Compound; Space group; Case; Functional; Remark; Result; experiment
Sn2HfS5Se; P3m1; Se-site P (P_{Se}), substitution level 1/4; r²SCAN; doubtful: it includes the strain energy of another functional's geometry; energy of substitution 1.95 eV; -
GaSb-I(110) surface; -; film thickness 8.8 Å; r²SCAN+D4; -; ionization potential (IP) 4.72 eV; ionisation energy 4.76 eV (single crystal, (110) face, photoelectric threshold)
α-quartz-type GaAsO4; P3_121; -; r²SCAN; -; volume per atom 13.8 A^3/atom; volume 13.63 Å³/atom (293 K, diffraction)
RuScGe(10-10) surface; P-62m; film thickness 17.8 Å; r²SCAN; -; density of states within about 0.2 eV of the Fermi energy 0.425 states/eV per atom; -
Rh3Hf3SiGe2; P-6; -; MACE-MPA-0 (machine-learned potential); -; "G_Hill 77.61 GPa; Hill-averaged Young's modulus 203.7 GPa; highest zone-center phonon frequency of the computed cell 337.0 cm^-1; Poisson's ratio (Voigt–Reuss–Hill average) 0.312; polycrystalline longitudinal elastic wave velocity vl 4.994 km s⁻¹; polycrystalline shear wave velocity 2.608 km s⁻¹"; -
antifluorite K2Se(111) surface; -; film thickness 17.2 Å; LDA; -; ionization potential (IP) 3.61 eV; -
tetragonal YPO4(110) surface; -; film thickness 12.2 Å; r²SCAN; -; electron affinity 2.16 eV; -
GaAlO3; R-3; (11-20) surface, 4.9 Å film; PBE0@PBE; -; calculated E_gap 4.42 eV; GaAlO3 (alloy, R-3c): band gap 6.45 eV (film, XPS energy-loss onset)
Al4PAs3; Pmm2; neutral antisite Al on the P sublattice (Al_{P}), biaxially strained by -2.4% in the (001) plane, cell of 32 atoms; GGA-PBE; -; calculated E_gap (HOMO-LUMO) 0.000 eV; -
KF(001) surface; Fm-3m; film thickness 16.0 Å; WC; -; ionization potential (IP) 6.04 eV; KF (Fm-3m): ionisation energy 10.44 eV (photoelectric threshold)
zinc-blende BAs(110) surface; -; film thickness 15.3 Å; LDA; -; E_surf 1.88 J m⁻²; -
CuC2N2S2; P-1; -; PBE+D3(BJ); not the ground state; volume per atom 17.0 A^3/atom; volume 17.25 Å³/atom (300 K, diffraction)
PtTiSi2(100) surface; Pmn2_1; film thickness 8.1 Å; GGA-PBEsol; -; "mean NN distance 2.494 Å; geometric slab thickness excluding atomic radii 6.244 Å; shortest interatomic contact 2.449 Å"; -
GaInPSb(11-20) surface; R3m; film thickness 6.3 Å; GGA-PBEsol; -; electron affinity 4.82 eV; -
Al8LaK; C2/m; neutral Al vacancy (V_{Al}) (site 3 of 4), 30 atoms/cell; GGA-PBE; -; density of states within about 0.4 eV of the Fermi energy 0.345 states/eV per atom; -
alpha-Si3N4; P31c; O substituting for N (site 3 of 4), 1 in 16; GGA-PBE; -; "cell parameter a 7.836 Å; length of lattice vector c 5.714 Å; doped-site bond distance d_avg, averaged over the 3 nearest neighbours 1.921 Å; relative change in volume per atom 1.405 %"; -
wurtzite MgTe; -; -; GGA-PBE; -; "calculated largest Eg near the Fermi energy 2.364 eV; calculated E_gap (HOMO-LUMO) 2.364 eV"; band gap 3.49 eV (β, wurtzite, direct)
SnAlNb6; Pm-3; -; WC; -; density of states within about 0.4 eV of the Fermi energy 1.215 states/eV per atom; -
HfCo2Si2; I4/mmm; neutral Si vacancy (V_{Si}), 25-atom cell, chemical potentials of the pure elements; GGA-PBEsol; -; formation energy E_f 3.56 eV; -
MoC(110) surface; F-43m; film thickness 6.6 Å; GGA-PBEsol; -; "mean NN distance 1.954 Å; geometric slab thickness excluding atomic radii 5.157 Å; shortest interatomic contact 1.911 Å"; -
NiPtFe; P3m1; -; PET-OMat-S (machine-learned potential); without LO-TO splitting; maximum zone-center phonon frequency (no LO-TO splitting) 278 cm^-1; -
SbP; Aem2; two-dimensional structure, 4-layer-thick film; PBE+D3(BJ); doubtful; work function φ 3.72 eV; -
GeSi2N4; P21/m; (010) surface, 7.4 Å film; GGA-PBEsol; -; "mean NN distance 1.716 Å; geometric slab thickness excluding atomic radii 6.547 Å; shortest interatomic contact 1.615 Å"; -
Zn4CdTe5; I-4m2; -; HSE; -; calculated smallest direct gap 1.806 eV; -